wurtzite CdS in P63mc, -2.25% uniaxial strain along [1-100]; HSE06; volume 25 Å³ per atom [observed: unstrained CdS (P63mc): volume 25.12 Å³/atom (diffraction)]
KRhO2 in No. 166; r2SCAN; volume 13 Å³ per atom
CsNa2P in No. 59; PET-OMAD-S (machine-learned potential); volume 31 Å³ per atom
sodium bisulfide (NaHS) in No. 87, +2.4% equibiaxial strain in (001); r2SCAN; volume 18 Å³ per atom
BaHfBi2 in R-3m, -1% biaxial strain in the (0001) plane; r2SCAN+SOC; volume 34 Å³ per atom
ordered SrW0.5Mo0.5O4 in No. 82; vdW-DF-cx+U; volume 15 Å³ per atom
LiMg2NTe in No. 123; revTPSS; volume 16 Å³ per atom
ordered Cd0.5Zn0.5Te in No. 115; bond-order (force field); volume 31 Å³ per atom
Y2ZnIn in No. 123, ε_[001] = +1.2%, uniaxial; HSE06; volume 25 Å³ per atom
CsMgZn3P3 in Pmm2; r2SCAN; volume 22 Å³ per atom
Cs6OTe2 in No. 225; LDA; volume 38 Å³ per atom
KNa2P in Pmmn; HSE06; volume 28 Å³ per atom
dicopper oxide (Cu2O) in No. 225; r2SCAN; volume 11 Å³ per atom [observed: Cu2O (Pn-3m): volume 12.97 Å³/atom (diffraction)]
ordered Ga0.5Al0.5P in No. 11; r2SCAN-L; volume 21 Å³ per atom
ordered In0.5Ga0.5BP2 in No. 38; mBEEF; volume 17 Å³ per atom
TaMo3 in No. 71; HSE06; volume 16 Å³ per atom
ordered Ti0.5Zr0.5VSi in No. 107; r2SCAN+SOC; volume 15 Å³ per atom
zincblende beryllium sulphide in No. 216; AFQMC; volume 14 Å³ per atom
KAlTe2 in No. 140; HISS; volume 33 Å³ per atom
wurtzite boron phosphide, -1% equibiaxial strain in (0001); LDA; volume 11 Å³ per atom [observed: unstrained BP (F-43m): volume 11.77 Å³/atom (diffraction)]
BaFe2C2 in No. 139, +3% equibiaxial strain in (001); HSE06; volume 14 Å³ per atom
B3P2Sb in No. 156, +1% equibiaxial strain in (0001); r2SCAN; volume 14 Å³ per atom
barium zincate (BaZnO2) in No. 63, pressurized to 5 GPa; PBEsol+D3; volume 14 Å³ per atom [observed: BaZnO2 (P3121) at ambient pressure: volume 17.00 Å³/atom (diffraction)]
tetragonal scheelite BiVO4 in I41/a, +1% uniaxial strain along [001]; MACE-MPA-0 (machine-learned potential); volume 13 Å³ per atom [observed: unstrained BiVO4 (Pbcn): volume 13.51 Å³/atom (diffraction)]
PtSSe in No. 10; r2SCAN+D3(BJ); volume 20 Å³ per atom
ordered In0.5Ga0.5As in No. 8, -0.75% equibiaxial strain in (001); HISS; volume 25 Å³ per atom
ordered BeZn1.5Cd0.5Se0.5S1.5Te in No. 1; r2SCAN; volume 22 Å³ per atom
Ir2Hg5 in No. 12; HISS; volume 22 Å³ per atom
ordered Rb0.6Na0.4I in No. 71; MACE-MPA-0 (machine-learned potential); volume 43 Å³ per atom
LaAgZnAl2 in No. 119; PET-MAD-S 1.6 (machine-learned potential); volume 20 Å³ per atom
α-cristobalite germanium oxide, ε_[100] = +2.25%, uniaxial; HSE06; volume 16 Å³ per atom [observed: unstrained GeO2 (P42/mnm): volume 9.26 Å³/atom (diffraction)]
InB3Sb2As2 in No. 38, -4.5% equibiaxial strain in (001); PBEsol; volume 18 Å³ per atom